1. tetragonal GeSe2 (germanium(IV) selenide) (I-42d, #122): GGA-PBEsol harmonic average of the effective mass of holes over crystal directions 0.381 m₀
2. monoclinic Sc6SiTe4S (C2/m, #12): HSE ΔHf -1.36 eV/atom
3. MgRuPtIn (P4/mmm): r2SCAN-L computed band gap 0.00 eV
4. rhombohedral Ti2GaC (R3m, #160): RPA@r2SCAN ΔHf -0.76 eV/atom
5. L12 TiRh3, (110) biaxial strain, ε = +2.4%: MACE-MPA-0 (machine-learned potential) strain energy per atom 21.22 meV/atom, mean in-plane stress σ∥ (positive = tensile) 9.429 GPa
6. NpRh2Si2 (I4/mmm): LDA DOS within ~0.2 eV of EF 2.049 states/eV per atom, near-EF spin polarization 73.87 %, maximum local spin moment 3.326 μB
7. orthorhombic Fe5Pt4Pd (Pmmm, #47), pressurized to 8 GPa: r2SCAN-L total magnetic moment per atom 1.61 μB/atom
8. tetragonal ScPt6Cd (P4/mmm, #123): GGA-PBEsol (remark: without LO-TO splitting) highest-frequency Γ mode without LO–TO splitting 256 cm^-1
9. orthorhombic Hg2Cd2STe3 (Pmmm, #47): GGA-PBEsol DOS within ~0.2 eV of EF 0.360 states/eV per atom
10. hexagonal Xe (xenon) (P6_3/mmc, #194), pressurized to 2 GPa: HSE06+D3 computed band gap 7.53 eV; vs measured: Xe (solid) at ambient pressure: band gap = 9.3 eV (direct)
11. orthorhombic Fe4Pt3Mn (Pmmm, #47): r²SCAN volume per atom 13.9 Å³ per atom
12. LaTa2Fe3 (P4/mmm), no spin: GGA-PBEsol a 3.035 Å, lattice parameter c 10.16 Å, mass density 11.86 g/cm3, mean distance to the closest neighbouring atom 2.611 Å
13. Mg2PN3 (Cmc21), -2.4% biaxial strain in the (100) plane: DD-r2SCANH computed band gap 6.36 eV; vs measured: unstrained Mg2PN3 (Cmc21): band gap = 5.3 eV (powder, N K-edge X-ray emission and absorption spectroscopy)
14. monoclinic TlNaCdS2 (P2/c, #13): PET-MAD-S 1.6 (machine-learned potential) wavenumber of the lowest-lying optical phonon at the Brillouin zone centre (negative if imaginary) -77.45 cm^-1
15. B2NP (P3m1): r²SCAN DOS within ~0.4 eV of EF 0.171 states/eV per atom
16. B-tantalum(V) oxide (C2/c, #15): CAM-B3LYP computed band gap 7.84 eV; vs measured: Ta2O5 (phase not stated): band gap = 4.0 eV (approximate)
17. NaCl3 (R-3m), +0.5% uniaxial strain along [1-100]: MS1 (remark: doubtful: the cells may differ in a second way, such as a distortion that only some of them made, so their differences needn't come from the stated change) me* 0.78 m₀
18. tetragonal Sc3Al (P4/mmm, #123), using the Pu3Al cell parameters: optB86b-vdW+U+SOC computed band gap 0.00 eV
19. orthorhombic TlAuS2 (Cmcm, #63): r²SCAN harmonic average of the effective mass of holes over crystal directions 0.718 m₀
20. monoclinic NbHfPt2S8 (C2/m, #12): PET-OMAD-S (machine-learned potential) (remark: doubtful: it includes the strain energy of another functional's geometry) ΔHf -0.87 eV/atom
21. cubic SrVF6 (Fm-3m, #225), using the SrMoF6 cell parameters: r²SCAN (remark: doubtful: the run may have ended in a false, metastable or unconverged electronic or spin state) DOS within ~0.2 eV of EF 1.017 states/eV per atom
22. cubic BiTlF6 (Fm-3m, #225), uniaxially strained by +1.2% along [001]: HSE volume per atom 21.8 Å³ per atom
23. monoclinic Cd6S2SeTe3 (Cm, #8), (001) biaxial strain, ε = -1%: PET-OMAD-S+D3(BJ) (machine-learned potential) volume per atom 28.6 Å³ per atom
24. Ti10Zn8InGa (I4/mmm): r²SCAN mass density 6.323 g/cm3, mean distance to the closest neighbouring atom 2.763 Å, a 3.986 Å, lattice parameter c 39.21 Å, average distance from the In site to its 12 nearest neighbors 2.896 Å